Co3SnTe5 [P2/m]; DFT (r2SCAN); plasma frequency: 2.17 eV; rms Fermi velocity: 3.39 ×10⁵ m/s; resistivity times mean free path: 38.3 ×10⁻¹⁶ Ω m²; lowest plasma frequency: 1.73 eV; highest plasma frequency: 2.78 eV; resistivity times mean free path along best axis: 25.5 ×10⁻¹⁶ Ω m²
Bi$_2$RhZr$_4$ [I4/mcm, no. 140]; DFT (r2SCAN); plasma frequency: 1.98 eV; rms Fermi velocity: 2.97 ×10⁵ m/s; resistivity times mean free path: 39.1 ×10⁻¹⁶ Ω m²; lowest plasma frequency: 1.46 eV; highest plasma frequency: 2.74 eV; resistivity times mean free path along best axis: 18.6 ×10⁻¹⁶ Ω m²
Eu$_2$PdZn [Pmc2$_1$, no. 26]; DFT (r2SCAN); plasma frequency: 2.77 eV; rms Fermi velocity: 3.58 ×10⁵ m/s; resistivity times mean free path: 24.8 ×10⁻¹⁶ Ω m²; lowest plasma frequency: 2.44 eV; highest plasma frequency: 3.15 eV; resistivity times mean free path along best axis: 19.2 ×10⁻¹⁶ Ω m²
hcp Ag; DFT (r2SCAN); plasma frequency: 9.31 eV; rms Fermi velocity: 14.7 ×10⁵ m/s; resistivity times mean free path: 8.42 ×10⁻¹⁶ Ω m²; lowest plasma frequency: 9.26 eV; highest plasma frequency: 9.39 eV; resistivity times mean free path along best axis: 8.28 ×10⁻¹⁶ Ω m²; vs experiment: Ag (Fm-3m): plasma energy = 9.1 eV (300 K, infrared Drude fit)
HfTi2P [Cmcm]; DFT (r2SCAN); plasma frequency: 2.79 eV; rms Fermi velocity: 2.64 ×10⁵ m/s; resistivity times mean free path: 18.4 ×10⁻¹⁶ Ω m²; lowest plasma frequency: 2.14 eV; highest plasma frequency: 3.69 eV; resistivity times mean free path along best axis: 11.3 ×10⁻¹⁶ Ω m²
NiRh$_2$Sc [P4/mmm, no. 123]; DFT (r2SCAN); plasma frequency: 5.16 eV; rms Fermi velocity: 3.83 ×10⁵ m/s; resistivity times mean free path: 7.79 ×10⁻¹⁶ Ω m²; lowest plasma frequency: 5.12 eV; highest plasma frequency: 5.18 eV; resistivity times mean free path along best axis: 7.61 ×10⁻¹⁶ Ω m²
AgRuSn$_4$ [I4/mcm, no. 140]; DFT (r2SCAN); plasma frequency: 3.58 eV; rms Fermi velocity: 5.13 ×10⁵ m/s; resistivity times mean free path: 21.2 ×10⁻¹⁶ Ω m²; lowest plasma frequency: 3.44 eV; highest plasma frequency: 3.84 eV; resistivity times mean free path along best axis: 18.6 ×10⁻¹⁶ Ω m²
NiRhSn$_4$Sr$_2$ [Amm2, no. 38]; DFT (r2SCAN); plasma frequency: 4.27 eV; rms Fermi velocity: 6.51 ×10⁵ m/s; resistivity times mean free path: 18.0 ×10⁻¹⁶ Ω m²; lowest plasma frequency: 3.58 eV; highest plasma frequency: 4.75 eV; resistivity times mean free path along best axis: 14.3 ×10⁻¹⁶ Ω m²
Zr6NbIn5 [Cmmm]; DFT (r2SCAN); plasma frequency: 2.59 eV; rms Fermi velocity: 3.01 ×10⁵ m/s; resistivity times mean free path: 23.9 ×10⁻¹⁶ Ω m²; lowest plasma frequency: 2.21 eV; highest plasma frequency: 2.82 eV; resistivity times mean free path along best axis: 19.9 ×10⁻¹⁶ Ω m²
IrNb$_2$Ru [P4/mmm, no. 123]; DFT (r2SCAN); plasma frequency: 7.12 eV; rms Fermi velocity: 5.55 ×10⁵ m/s; resistivity times mean free path: 5.68 ×10⁻¹⁶ Ω m²; lowest plasma frequency: 7.00 eV; highest plasma frequency: 7.36 eV; resistivity times mean free path along best axis: 5.52 ×10⁻¹⁶ Ω m²
Au$_2$Pt$_3$ [R$\bar{3}$m, no. 166]; DFT (r2SCAN); plasma frequency: 6.77 eV; rms Fermi velocity: 5.10 ×10⁵ m/s; resistivity times mean free path: 6.64 ×10⁻¹⁶ Ω m²; lowest plasma frequency: 5.84 eV; highest plasma frequency: 7.19 eV; resistivity times mean free path along best axis: 5.68 ×10⁻¹⁶ Ω m²
Au$_2$Mg$_3$Pd$_3$ [Pmmm, no. 47]; DFT (r2SCAN); plasma frequency: 5.46 eV; rms Fermi velocity: 9.45 ×10⁵ m/s; resistivity times mean free path: 16.3 ×10⁻¹⁶ Ω m²; lowest plasma frequency: 4.98 eV; highest plasma frequency: 6.02 eV; resistivity times mean free path along best axis: 13.3 ×10⁻¹⁶ Ω m²
Rh [Cmcm, no. 63]; DFT (r2SCAN); plasma frequency: 5.26 eV; rms Fermi velocity: 3.24 ×10⁵ m/s; resistivity times mean free path: 6.42 ×10⁻¹⁶ Ω m²; lowest plasma frequency: 4.14 eV; highest plasma frequency: 6.64 eV; resistivity times mean free path along best axis: 4.66 ×10⁻¹⁶ Ω m²; vs experiment: Rh (Fm-3m): plasma energy = 4.16 eV (from infrared Drude fit, optical), product of resistivity and mean free path = 4.5 10⁻¹⁶ Ω m² (film, by Fuchs' model, Fuchs-Sondheimer fit of resistivity against thickness)
As$_4$Cu$_3$RhSr$_2$ [P$\bar{4}$m2, no. 115]; DFT (r2SCAN); plasma frequency: 3.69 eV; rms Fermi velocity: 5.11 ×10⁵ m/s; resistivity times mean free path: 20.8 ×10⁻¹⁶ Ω m²; lowest plasma frequency: 2.20 eV; highest plasma frequency: 4.24 eV; resistivity times mean free path along best axis: 16.4 ×10⁻¹⁶ Ω m²
LaAuBi [P63/mmc]; r2SCAN+rVV10; plasma frequency: 0.99 eV; rms Fermi velocity: 5.17 ×10⁵ m/s; resistivity times mean free path: 277 ×10⁻¹⁶ Ω m²; lowest plasma frequency: 0.83 eV; highest plasma frequency: 1.06 eV; resistivity times mean free path along best axis: 254 ×10⁻¹⁶ Ω m²
GaPdSc [P6$_3$/mmc, no. 194]; DFT (r2SCAN); plasma frequency: 5.06 eV; rms Fermi velocity: 6.43 ×10⁵ m/s; resistivity times mean free path: 12.7 ×10⁻¹⁶ Ω m²; lowest plasma frequency: 4.51 eV; highest plasma frequency: 6.02 eV; resistivity times mean free path along best axis: 9.10 ×10⁻¹⁶ Ω m²